Calculated properties

Formula & Symmetry & System & Method & Result & lab value \\
\hline
InAl3N4 & Cm & (010) surface, 8.0 Å film & HSE06@PBE & ionization energy 6.3 eV & - \\
Nb4PbCaBa2O12 & Fmmm, No. 69 & neutral vacancy on the Nb sublattice (V_{Nb}), supercell size: 40 atoms & PBEsol & density of states within about 0.4 eV of the Fermi level 0.154 states/eV per atom & - \\
In2NP(11-20) & P3m1, No. 156 & 5.8 Å thick & LDA & electron affinity 5.0 eV & - \\
MnK2F4(001) & I4/mmm, No. 139 & 19.7 Å thick & LDA & net magnetic moment 0.7 μB/atom & - \\
Zn4CdS4Te & R3m, No. 160 & - & PBE & shear modulus (Hill average) 25.29 GPa; Young's modulus (Hill average) 66.23 GPa; elastic constant C11 92.53 GPa; elastic constant C12 41.80 GPa; elastic constant C13 35.51 GPa; elastic constant C33 112.0 GPa & - \\
NiCoB(110) & Fmmm, No. 69 & 3.6 Å thick & PBEsol & mean distance to the nearest neighbour 1.937 Å; distance between the film's outermost nuclei 2.505 Å; shortest distance between two atoms 1.850 Å & - \\
CoNi & P-6m2 & (11-20) surface, 7.3 Å film & r²SCAN & density of states within about 0.2 eV of the Fermi level 0.960 states/eV per atom; spin polarisation near the Fermi level -70.27 %; largest spin moment on one atom 2.090 μB & - \\
Zr2HfCN2 & Cmcm, No. 63 & - & PBE & mean distance from Hf to its 6 nearest neighbours 2.295 Å & - \\
Si2CGe & P3m1, No. 156 & As atom occupying a C lattice site (As_{C}), 1 out of 9 & MACE-MPA-0 (machine-learned potential) & substitution energy -0.2 eV & - \\
NaCl-type SrSe(110) & - & 11.0 Å thick & LAK & electron affinity 2.1 eV & SrSe (Fm-3m): electron affinity 1.77 eV (temperature dependence of conductivity and thermionic emission) \\
CrCo2Si Heusler alloy(110) & - & 8.0 Å thick & PBE & work function 4.7 eV & - \\
Ca & - & (110) slab, ca. 10 Å thick & PBEsol & density of states within about 0.2 eV of the Fermi level 1.372 states/eV per atom & - \\
NaMgBO3 & C2/c & Pb substituting for Na, 1 in 6 & LDA & net spin moment of the cell 1 μB; largest spin moment on one atom 0.289 μB & - \\
AlGaN2 & Pmc21, No. 26 & Fe atom occupying a Ga lattice site (Fe_{Ga}), 1 out of 8 & PBE & net spin moment of the cell 5 μB; largest spin moment on one atom 3.752 μB & - \\
BiSb3SeTe5 & Cm, No. 8 & isolated sheet, 2 ML & PBE+D3(BJ) & ionization energy 4.7 eV & - \\
marcasite-type NiAs2(010) & - & 5.8 Å thick & PBE & work function 4.5 eV & - \\